Simulation summary

We ran PBEsol on HfSnSi2O8 (I-4m2) (-1% (001) biaxial strain) and found that its out-of-plane strain normal to (001) is 0.669 %.
Measurements on CdTe (F-43m) find a volume of 34.01 Å³/atom (diffraction). We ran SevenNet-0 (machine-learned potential) on wurtzite CdTe (P6_3mc) and found that its volume per atom is 36.4 Å3/atom.
When InScAl2N4 (Pm) is calculated with PBEsol, the mh* (harmonic average over directions) is 0.632 mₑ.
When InSc2N3 (Cmcm) is calculated with PBE, the theoretical minimum direct band gap is 1.371 eV.
We ran rSCAN on FeSbO4 (Cmmm) (+2.4% [010] uniaxial strain, lateral dimensions fixed) and found that its maximum spin magnetic moment on a single atom is 4.138 μB.
When SnCdSe2 (R-3m) is calculated with PET-MAD-S 1.6 (machine-learned potential), the volume per atom is 25.1 Å3/atom.
When CsFeS2 (Immm) (+1.5% uniaxial strain along [010], other dimensions held) is calculated with r²SCAN+rVV10, the net magnetic moment μ is 0.00 μ_B/atom.
When Ge4S2SeTe (Pm) (Pm ordering, 67% unlike pairs) is calculated with LDA (remark: doubtful: it includes the strain energy of another functional's geometry), the total energy minus that of the Pm configuration in which 22% of pairs are unlike is 0.088 meV per atom.
When ErFeAu4 (Pmma) is calculated with PBE, the volume per atom is 19.0 Å3/atom.
We ran r²SCAN+D3(BJ) on Ge3Si3N8 (Cc) (pressurized to 5 GPa) and found that its theoretical electronic band gap is 4.31 eV.
When TiIrO4 (Cmmm) is calculated with PW91, the formation energy from the elements is -1.98 eV/atom.
When YSc2N3 (P4/mmm) is calculated with LDA, the formation energy from the elements is -2.18 eV/atom.
When PtCrO2 (C2/m) (-1.5% [001] uniaxial strain) is calculated with SevenNet-l3i5 (machine-learned potential), the volume per atom is 11.7 Å3/atom.
We ran r2SCAN on TaNbO4 (Pmmm) and found that its unit-cell parameter a is 2.883 angstrom, its cell parameter along the b axis is 7.003 angstrom, its lattice parameter c is 7.005 angstrom, its density ρ is 7.933 g/cm^3, its nearest-neighbor distance averaged over all atoms is 2.006 angstrom and its shortest Ta–X distance (X in the first shell) is 1.978 angstrom.
When MgCdZnS3 (P3m1) is calculated with LDA, the electron effective mass is 0.15 mₑ.
When InAl3As4 (P-43m) (+1.5% [001] uniaxial strain) is calculated with PBE (remark: doubtful), the static dielectric constant κ is 13.2.
We ran r2SCAN on half-Heusler ZrCoAs and found that its min. optical phonon freq. at Γ (imag. as negative) is 220.3 cm⁻¹.
We ran PBE+D3(BJ) on CsBiF6 (R-3) (remark: doubtful) and found that its mh* (harmonic average over directions) is 5.603 mₑ.
As measured, CaSO4 (Cmcm) has a highest zone-centre phonon of 1160 cm⁻¹ (Raman). We ran MACE-MPA-0+D3(BJ) (machine-learned potential) on CaSO4 (F-43m) (remark: without LO-TO splitting) and found that its ω_max(Γ) is 1062 cm⁻¹.
We ran HSE06@PBE on BaSrHf2O6 (P4/mmm) and found that its theoretical electronic band gap is 5.41 eV.
We ran PBEsol on Ba2ZrMoO6 (Fm-3m) (-2.4% [111] uniaxial strain) and found that its volume per atom is 13.7 Å3/atom.
In experiments on CuCl2 (C2/m), the formation enthalpy is -220.1 kJ/mol (298 K). When CuCl2 (P-3m1) is calculated with MACE-MPA-0 (machine-learned potential) (remark: doubtful: it includes the strain energy of another functional's geometry), the formation energy from the elements is -0.54 eV/atom.
We ran vdW-DF on PtTe2 (P-3m1) (remark: doubtful: it relaxed to a cell whose proportions differ from the given one's by over 8%; without LO-TO splitting) and found that its ω_max(Γ) is 149 cm⁻¹.
When LaBiFe2O6 (R3) (spins alternating (0001) planes) is calculated with HSE03, the net magnetic moment μ is 0.00 μ_B/atom.
We ran PET-MAD-S 1.6 (machine-learned potential) on rock salt VC (Fm-3m) and found that its longitudinal wave speed cL in a polycrystal is 9.032 km s⁻¹, its polycrystalline shear wave velocity is 5.437 km s⁻¹ and its θD from the mean sound velocity is 863.9 K.
We ran PBE on Au2NaClBr2 (P3m1) (pressurized to 1 GPa) and found that its theoretical electronic band gap is 0.00 eV.
We ran PET-OMAD-S (machine-learned potential) on ScTaGa2As2 (F222) and found that its formation energy from the elements is -0.46 eV/atom.
We ran PET-OMAD-S (machine-learned potential) on In2PSb (R3m) (-0.8% (11-20) biaxial strain) and found that its volume per atom is 29.5 Å3/atom.
We ran PBE on LiCo6P4 (P-6m2) (+1.5% (10-10) biaxial strain) and found that its theoretical electronic band gap is 0.00 eV.
We ran MACE-MPA-0+D3(BJ) (machine-learned potential) on BN (F-43m) (+1.2% [110] uniaxial strain) and found that its min. optical phonon freq. at Γ (imag. as negative) is 960.6 cm⁻¹.
When NaAlAsI (Fmmm) (+1% biaxial strain in the (010) plane) is calculated with PBEsol, the theoretical minimum direct band gap is 1.242 eV.
We ran r2SCAN on Cd4SeTe3 (Pm) and found that its theoretical electronic band gap is 0.93 eV.